Simulation summary

According to PBEsol, monoclinic LiTb3MgNi3 intermetallic (space group No. 8) has a cell volume per atom of 19.9 A^3/atom.
According to r²SCAN, trigonal lead niobium sulfide (PbNbS2) (space group No. 156) has a cell volume per atom of 22.2 A^3/atom.
According to r2SCAN+rVV10, rhombohedral BaPb(BO3)2 (space group No. 148) has a cell volume per atom of 13.6 A^3/atom.
According to r²SCAN, trigonal calcium yttrium copper silicide (CaY2Cu3Si3) (space group No. 156) has a cell volume per atom of 19.1 A^3/atom.
According to r²SCAN, ThIrSn (space group P-62m) has a cell volume per atom of 22.7 A^3/atom.
At the optB86b-vdW level, rhombohedral BiIO6 (space group No. 146) shows a cell volume per atom of 15.2 A^3/atom.
At the r²SCAN level, orthorhombic barium molybdenum oxide (Ba2MoO5) (space group No. 62) shows a cell volume per atom of 15.3 A^3/atom.
At the r²SCAN level, rhombohedral sodium yttrium sulfide (space group No. 166) shows a cell volume per atom of 22.6 A^3/atom. As measured, NaYS2 (R-3m) has a volume of 22.49 Å³/atom (302 K, diffraction).
According to r²SCAN, orthorhombic barium nickel germanide (BaNi4Ge) (space group No. 65) has a cell volume per atom of 15.4 A^3/atom.
At the r²SCAN level, rhombohedral BaSrPt intermetallic (space group No. 160) shows a cell volume per atom of 42.2 A^3/atom.
According to r2SCAN+rVV10, H-lanthanum borate (space group No. 11) has a cell volume per atom of 12.7 A^3/atom. In experiments on it, the volume is 12.86 Å³/atom (diffraction).
At the r2SCAN+rVV10 level, orthorhombic iridium cadmium boride (Ir4Cd2B3) (space group No. 38) shows a cell volume per atom of 12.9 A^3/atom.
At the PBE0 level, Cs6LaSc(AsO4)4 (space group C2/m) shows a cell volume per atom of 19.0 A^3/atom.
At the r²SCAN level, tetragonal barium copper sulfide (BaCu2S2) (space group No. 139) shows a cell volume per atom of 19.1 A^3/atom. Experiment gives BaCu2S2 (Pnma) a volume of 19.67 Å³/atom (diffraction).
At the r²SCAN level, trigonal lanthanum aluminum germanide (LaAl2Ge2) (space group No. 164) shows a cell volume per atom of 22.5 A^3/atom. Experiment gives LaAl2Ge2 (P-3m1) a volume of 22.43 Å³/atom (diffraction).
According to HSE06+D3, tetragonal scandium aluminum arsenide (ScAlAs2) (space group No. 122) has a cell volume per atom of 24.5 A^3/atom.
At the r²SCAN level, trigonal Zn2ScO2N (space group No. 164) shows a cell volume per atom of 11.8 A^3/atom.
According to r2SCAN+rVV10, cubic SrZrO3 (space group Pm-3m) has a cell volume per atom of 14.2 A^3/atom. Measurements on SrZrO3 (Pnma) find a volume of 13.79 Å³/atom (diffraction).
According to r2SCAN+rVV10, trigonal Y3SbAs2 (space group No. 164) has a cell volume per atom of 26.1 A^3/atom.
According to r²SCAN, cubic gadolinium iridium boride (Gd2Ir6B) (space group No. 225) has a cell volume per atom of 15.5 A^3/atom.
At the r²SCAN level, ScPS (space group Pnma) shows a cell volume per atom of 16.8 A^3/atom.
At the r²SCAN level, tetragonal AcPd2Cd2 intermetallic (space group No. 139) shows a cell volume per atom of 22.9 A^3/atom.
At the r²SCAN level, rhombohedral barium americium oxide (BaAmO2) (space group No. 166) shows a cell volume per atom of 18.2 A^3/atom.
According to r2SCAN+rVV10, trigonal BaGaGeH (space group No. 156) has a cell volume per atom of 20.9 A^3/atom.